Computed values

GW (G0W0 from PBE) predicts that WMo3Se8 [Pmm2] has a computed direct band gap of 1.590 eV.
PBE+U predicts that cubic Eu4IrCd [No. 216] has a magnetization M of 4.8 Bohr magnetons per atom.
DFT-LDA gives hexagonal HgSiN2 [No. 187] (remark: without LO-TO splitting) a highest-frequency Γ mode without LO–TO splitting of 649 cm⁻¹.
DFT (PBEsol) gives orthorhombic Co4Pt3Pd [No. 47] (at 8 GPa) a volume of 12 Å3/atom.
DFT (PBEsol) gives hexagonal ordered BiGa0.5In0.5O3 [No. 187] a formation energy per atom of -1.5 eV per atom.
DFT (PBEsol) predicts that Sr2TiRuO6 [P4/mmm] (remark: doubtful) has a spin polarisation in the vicinity of the Fermi level of 3.62 %.
DFT (PBE) predicts that a 2D sheet of InCr3O4Cl4 (biaxial in-plane strain ε = -0.75%) (remark: doubtful) has an ionisation energy of 5.6 eV.
DFT (PBEsol) predicts that ZrTaSiGe [Pmm2] has a density of electronic states g(E) within roughly 0.2 eV on either side of the Fermi level of 0.442 states/eV per atom.
r²SCAN+rVV10 gives triclinic ordered Hf0.5Zr0.5S2 [No. 2] (remark: doubtful: it includes the strain energy of another functional's geometry) a formation energy per atom of -1.9 eV per atom.
r2SCAN meta-GGA predicts that hexagonal ordered Si0.5Ge0.5 [No. 194] (remark: doubtful: it includes the strain energy of another functional's geometry) has a relative energy vs. the I-4m2 polymorph of 22.93 meV atom⁻¹.
DFT (PBE) predicts that Mg3B5C [Amm2] has a volume of 9 Å3/atom.
DFT-LDA predicts that CoBiTe [P2/m] (+2.4% uniaxial strain along [100], other dimensions held) has a density of electronic states g(E) within roughly 0.2 eV on either side of the Fermi level of 0.587 states/eV per atom.
DFT (PBEsol) predicts that NbO2 [I41/amd] (on the lattice of TiO2) has a computed bandgap energy of 0.0 eV. In experiments on unstrained NbO2 (I41/a), the band gap is 0.88 eV.
r2SCAN meta-GGA predicts that Mn2PBr [R3m] has an average Fermi velocity of 2.352 10⁵ m/s and a maximum site-projected spin moment of 3.700 Bohr magnetons.
revPBE gives orthorhombic iron diantimonide [No. 58] (remark: doubtful) a density of electronic states g(E) within roughly 0.2 eV on either side of the Fermi level of 0.361 states/eV per atom.
DFT (PBE) gives rock-salt ScN [Fm-3m] a volume of 11 Å3/atom. In the lab, ScN (Fm-3m) shows a volume of 10.94 Å³/atom (diffraction).
r²SCAN+SOC gives rock salt germanium(II) selenide [No. 225] (at 2 GPa) a volume of 22 Å3/atom. Experiment gives GeSe (Pnma) at ambient pressure a volume of 22.91 Å³/atom (diffraction).
DFT (PBE) gives monoclinic CoFe [No. 12] (under uniaxial strain of +1.5% in the [010] direction) a maximum distance from Co to its first-shell neighbors of 2.473 Å and a mean strain normal to the load axis of -0.414 %.
DFT (PBE) predicts that hexagonal Dy3Mn2B3C3 [No. 176] has a volume of 13 Å3/atom.
DFT (PBE) predicts that trigonal Cs4BiTaF12 [No. 164] (under uniaxial strain of -2% in the [1-100] direction) has a volume of 23 Å3/atom.
PET-OMat-S (machine-learned potential) gives trigonal MgCdZnO3 [No. 156] ((0001) biaxial strain, ε = -1%) a volume of 11 Å3/atom.
r2SCAN meta-GGA gives rhombohedral NbCrCSi [No. 160] (at 6 GPa) a magnetization M of 0.6 Bohr magnetons per atom.
DFT-LDA predicts that hexagonal Cs5SeCl3 [No. 189] (remark: doubtful) has a harmonic average of the effective mass of holes over crystal directions of 3.095 m0.
DFT-LDA gives tetragonal LiLaBi2O7 [No. 119] a volume of 14 Å3/atom.
DFT (PBEsol) gives RuCoPd2Si8 [P2/m] (at 2.5 GPa) a density of electronic states g(E) within roughly 0.4 eV on either side of the Fermi level of 0.284 states/eV per atom.
DFT (PBEsol) gives HfGeO4 [I41/a] a volume of 10 Å3/atom. Measurements on it find a volume of 10.34 Å³/atom (diffraction).
PBEsol+U predicts that Rb2AuCuO4 [Amm2] (remark: doubtful) has a harmonic average of the effective mass of holes over crystal directions of 2.076 m0.
MEAM (force field) gives aluminium nitride ((0001) biaxial strain, ε = -0.5%) a volume of 10 Å3/atom. Measurements on unstrained AlN (P63mc) find a volume of 10.43 Å³/atom (diffraction).
DFT (PBE) predicts that orthorhombic Ba2SrZr3O9 [No. 65] has a CBM effective mass of 0.48 m0.
MACE-MPA-0 (machine-learned potential) predicts that rhombohedral ScSb5O12 [No. 166] has a formation energy per atom of -1.7 eV per atom.
vdW-DF-cx predicts that hexagonal boron nitride has a volume of 9 Å3/atom. Measurements on it find a volume of 9.04 Å³/atom (diffraction).
DFT (PBE) gives hexagonal TmVSi3 [No. 194] (remark: 4f levels left out) a computed lowest unoccupied minus highest occupied band energy on the Brillouin-zone sampling grid (can exceed the band gap, 0 if smaller than 0.1 eV) of 0.00 eV.